DFT results

When TiSiO4 in Cmmm (+2.4% uniaxial strain along [100], other dimensions held) is calculated with GGA-PBE (remark: doubtful), the ε∞ (isotropic average) is 5.789. Measurements on TiO2 (P42/mnm) find an electronic permittivity of 7 (rutile) and a refractive index of 2.903 (rutile, at 589 nm, higher of two principal indices). When rutile TiO2 in P42/mnm is calculated with GGA-PBE, the ε∞ (isotropic average) is 7.924 and the mean long-wavelength refractive index is 2.815. Measurements on LiH (Fm-3m) find an electronic permittivity of 3.6 (table mostly at 300 K). We ran LDA on rocksalt LiH and found that its ε∞ (isotropic average) is 4.871. When Sr3SbCl3 in Pm-3m is calculated with PBE+D3, the ε∞ (isotropic average) is 4.464, the mean long-wavelength refractive index is 2.113 and the Δn (ne − no) is 0.000. We ran r²SCAN on trigonal ZrSiC2 in P3m1, #156 (under biaxial strain of -0.8% in the (0001) plane) (remark: doubtful) and found that its ε∞ (isotropic average) is 12.96 and its mean long-wavelength refractive index is 3.600. We ran GGA-PBE on CdZnSSe in P3m1 (remark: doubtful) and found that its ε∞ (isotropic average) is 6.758. When PbF2 (Fm-3m) is measured, the electronic permittivity is 2.9 (fluorite, approximate value) and the refractive index is 1.7611 (at 632.8 nm, 293 K, prism refractometer). We ran PW91 on cubic PbF2 in Fm-3m, #225 and found that its ε∞ (isotropic average) is 3.223, its mean long-wavelength refractive index is 1.795 and its Δn (ne − no) is 0.000. We ran GGA-PBEsol on trigonal ordered CuGa0.5In0.5O2 in P-3m1, #164 (remark: doubtful) and found that its ε∞ (isotropic average) is 5.723 and its mean long-wavelength refractive index is 2.392. We ran PBE+D3(BJ) on trigonal ordered MoSe1.5Te0.5 in P3m1, #156 (under biaxial strain of +2.4% in the (0001) plane) (remark: doubtful) and found that its ε∞ (isotropic average) is 15.89 and its mean long-wavelength refractive index is 3.986. In the lab, GaP (F-43m) shows an electronic permittivity of 9.09 (zincblende, 300 K) and a refractive index of 3.3 (at 1-2 THz). We ran GGA-PBE on zincblende GaP in F-43m, #216 and found that its ε∞ (isotropic average) is 10.39, its mean long-wavelength refractive index is 3.223 and its Δn (ne − no) is 0.000. We ran GGA-PBE on InGaAlP3 in P3m1 (+4.5% shear strain between [0001] and [11-20]) (remark: doubtful) and found that its ε∞ (isotropic average) is 10.14 and its mean long-wavelength refractive index is 3.184. Experimentally, unstrained PbTe (Fm-3m) has an electronic permittivity of 32.8 and a refractive index of 5.67 (n_infinity, electronic long-wavelength limit). When altaite (PbTe) (under uniaxial strain of +1% in the [001] direction) is calculated with GGA-PBE (remark: doubtful), the ε∞ (isotropic average) is 26.02 and the mean long-wavelength refractive index is 5.101. As measured, CdS (F-43m) has an electronic permittivity of 5.27 (zincblende). We ran GGA-PBEsol on zincblende CdS in F-43m, #216 (remark: doubtful) and found that its ε∞ (isotropic average) is 6.479. In the lab, BN (hexagonal layered (hBN), P63/mmc) shows a size of the birefringence of 0.9 (single crystal, at 250 nm, optically negative, imaging spectroscopic ellipsometry). In the lab, BN (phase not stated) shows a refractive index of 2.1. In the lab, BN (zincblende, F-43m) shows an electronic permittivity of 4.5. When wurtzite BN is calculated with GGA-PBE, the ε∞ (isotropic average) is 4.543, the mean long-wavelength refractive index is 2.131 and the Δn (ne − no) is 0.037. When hexagonal CdPbSSe in P63mc, #186 (under uniaxial strain of -0.75% in the [0001] direction) is calculated with GGA-PBE (remark: doubtful), the ε∞ (isotropic average) is 8.340 and the mean long-wavelength refractive index is 2.888. We ran GGA-PBEsol on trigonal GaScP2 in P3m1, #156 and found that its ε∞ (isotropic average) is 10.32 and its mean long-wavelength refractive index is 3.212. When orthorhombic InCl in Cmcm, #63 (under uniaxial strain of -2.4% in the [010] direction) is calculated with GGA-PBEsol (remark: doubtful), the ε∞ (isotropic average) is 7.572 and the mean long-wavelength refractive index is 2.752. We ran GGA-PBEsol on tetragonal ordered Sc0.5Al0.5YN2 in P-42m, #111 (remark: doubtful) and found that its ε∞ (isotropic average) is 6.698 and its mean long-wavelength refractive index is 2.588. Experimentally, Ga2SeS (alloy, P63/mmc) has an electronic permittivity of 6.21 (single-oscillator fit of optical refractive index). We ran PBE+D3(BJ) on Ga2SeS in P-6m2 (remark: doubtful) and found that its ε∞ (isotropic average) is 7.306 and its mean long-wavelength refractive index is 2.703. As measured, CsBr (Pm-3m) has an electronic permittivity of 2.8 (CsCl type, infrared reflectivity oscillator fit) and a refractive index of 1.66 (typical value). We ran GGA-PBEsol on CsCl-type CsBr in Pm-3m and found that its ε∞ (isotropic average) is 3.197, its mean long-wavelength refractive index is 1.788 and its Δn (ne − no) is 0.000. When orthorhombic ordered Sc0.5Ga0.5N in Pmmn, #59 (using the ScInN2 cell parameters) is calculated with GGA-PBE (remark: doubtful), the ε∞ (isotropic average) is 10.71 and the mean long-wavelength refractive index is 3.273. In experiments on GaN (P63mc), the electronic permittivity is 5.35 (wurtzite, high-frequency) and the refractive index is 2.3 (wurtzite, at 1550 nm). We ran GGA-PBE on wurtzite GaN and found that its ε∞ (isotropic average) is 5.759 and its mean long-wavelength refractive index is 2.400. When trigonal YAgSe2 in P3m1, #156 is calculated with GGA-PBE (remark: doubtful), the ε∞ (isotropic average) is 7.550. We ran GGA-PBEsol on orthorhombic ordered AlP0.25As0.75 in Pmm2, #25 (under biaxial strain of +1% in the (001) plane) (remark: doubtful) and found that its ε∞ (isotropic average) is 9.282 and its mean long-wavelength refractive index is 3.047. We ran PBE+D3(BJ) on monoclinic HfS3 in P21/m, #11 (under biaxial strain of +4.5% in the (001) plane) (remark: doubtful) and found that its ε∞ (isotropic average) is 7.201 and its mean long-wavelength refractive index is 2.683. Experiment gives unstrained LiAlO2 (phase not stated) a refractive index of 1.624 (at 589 nm, in the basal plane). When alpha-LiAlO2 in R-3m (+2.4% biaxial strain in the (0001) plane, other dimensions held) is calculated with LDA, the ε∞ (isotropic average) is 3.156, the mean long-wavelength refractive index is 1.776 and the Δn (ne − no) is -0.071. When Zr3N4 (phase not stated) is measured, the refractive index is 3.2. We ran r2SCAN+D3(BJ) on Zr3N4 in Fd-3m (remark: doubtful) and found that its ε∞ (isotropic average) is 8.963 and its mean long-wavelength refractive index is 2.994. In experiments on In2O3 (Ia-3), the electronic permittivity is 4.08 (single crystal). In experiments on In2O3 (cubic, Ia-3), the refractive index is 2.093 (at 589 nm). When monoclinic In2O3 in C2/c, #15 is calculated with GGA-PBEsol (remark: doubtful), the ε∞ (isotropic average) is 3.998 and the mean long-wavelength refractive index is 2.000. When GeSi3C4 in P3m1 (+1.5% biaxial strain in the (0001) plane) is calculated with GGA-PBE, the ε∞ (isotropic average) is 7.354. We ran GGA-PBE on trigonal ordered In0.25Ga0.25Al0.5N in P3m1, #156 (under uniaxial strain of +3% in the [0001] direction) (remark: doubtful) and found that its ε∞ (isotropic average) is 6.163 and its mean long-wavelength refractive index is 2.483. We ran GGA-PBEsol on K2AgInCl6 in Fm-3m (remark: doubtful) and found that its ε∞ (isotropic average) is 3.782 and its mean long-wavelength refractive index is 1.945. As measured, MgO (Fm-3m) has an electronic permittivity of 3.01. We ran GGA-PBE on MgO in F-43m and found that its ε∞ (isotropic average) is 3.073.